Simulation summary

- monoclinic Na3Co2SbO6 (space group C2/m): r²SCAN+U V/N 11 Å³/atom
- chalcopyrite NaPN2 (space group I-42d): DFT-r2SCAN V/N 11 Å³/atom; vs lab value: volume 10.78 Å³/atom (diffraction)
- A15 V3Ir (space group Pm-3n): DFT-r2SCAN V/N 13 Å³/atom; vs lab value: volume 13.70 Å³/atom (diffraction)
- orthorhombic BiTiNbO6 (space group Pna21): DFT-r2SCAN V/N 12 Å³/atom
- seligmannite (PbCuAsS3): DFT-r2SCAN V/N 23 Å³/atom; vs lab value: volume 22.44 Å³/atom (diffraction)
- LiNb2Te4 (space group P3m1): r²SCAN+rVV10 V/N 26 Å³/atom
- orthorhombic K2ZnTe2 (space group Ibam): r²SCAN+rVV10 V/N 35 Å³/atom
- DyICl2 (space group Cmcm): r²SCAN+rVV10 V/N 28 Å³/atom
- 2H-LiNbSe2 (space group P63/mmc): r²SCAN+rVV10 V/N 18 Å³/atom
- Sc2TiO5 (space group Pnma): DFT-r2SCAN V/N 10 Å³/atom
- trigonal Cd3Te2S (space group P3m1): HSE06+D3 V/N 30 Å³/atom
- Cd4O3Se (space group I-42m): DFT-r2SCAN V/N 19 Å³/atom
- tetragonal Hf5MnZn4 (space group P4/mmm): DFT-r2SCAN V/N 17 Å³/atom
- rhombohedral Bi3AsTe6 (space group R3m): optB86b-vdW V/N 33 Å³/atom
- monoclinic Mn2CrSbO6 (space group P21/c): DFT-r2SCAN V/N 11 Å³/atom; vs lab value: volume 10.63 Å³/atom (300 K, diffraction)
- orthorhombic La3VO6 (space group Cmc21): r²SCAN+U V/N 16 Å³/atom
- tetragonal ordered Mg0.25Hg0.5Cd0.25Te (space group I-42m): DFT-r2SCAN V/N 35 Å³/atom
- orthorhombic Ag2CuAsS4 (space group Pmn21): DFT-r2SCAN V/N 21 Å³/atom
- trigonal Ti3C2N (space group P-3m1): DFT-r2SCAN V/N 10 Å³/atom
- corundum-type indium sulphide: r²SCAN+rVV10 V/N 22 Å³/atom; vs lab value: volume 21.83 Å³/atom (diffraction)
- tetragonal HfCuGeAs (space group P4/nmm): DFT-r2SCAN V/N 16 Å³/atom
- argutite (germanium oxide): DFT-HSE06 V/N 9 Å³/atom; vs lab value: volume 9.23 Å³/atom (diffraction)
- rhombohedral Sc2GeTe (space group R-3m): DFT-r2SCAN V/N 23 Å³/atom
- zinc monoselenide: DFT-HSE06 V/N 23 Å³/atom; vs lab value: volume 22.76 Å³/atom (diffraction)
- AgCuGa2O4 (space group P-6m2): DFT-r2SCAN V/N 11 Å³/atom
- orthorhombic La2CuSi (space group Amm2): DFT-r2SCAN V/N 26 Å³/atom
- triclinic AgSnF6 (space group P-1): DFT-HSE06 V/N 16 Å³/atom; vs lab value: volume 14.73 Å³/atom (diffraction)
- monoclinic Sc4TaN5 (space group C2/m): DFT-r2SCAN V/N 11 Å³/atom
- hexagonal Th2PbC (space group P63/mmc): DFT-r2SCAN V/N 26 Å³/atom
- rhombohedral Bi2Sn3Te6 (space group R-3m): r²SCAN+rVV10 V/N 33 Å³/atom
- tetragonal Sr4In2N (space group I41/amd): DFT-r2SCAN V/N 30 Å³/atom
- tetragonal thorium monoselenide (space group P4/nmm): DFT-r2SCAN V/N 26 Å³/atom; vs lab value: ThSe (Fm-3m): volume 25.35 Å³/atom (diffraction)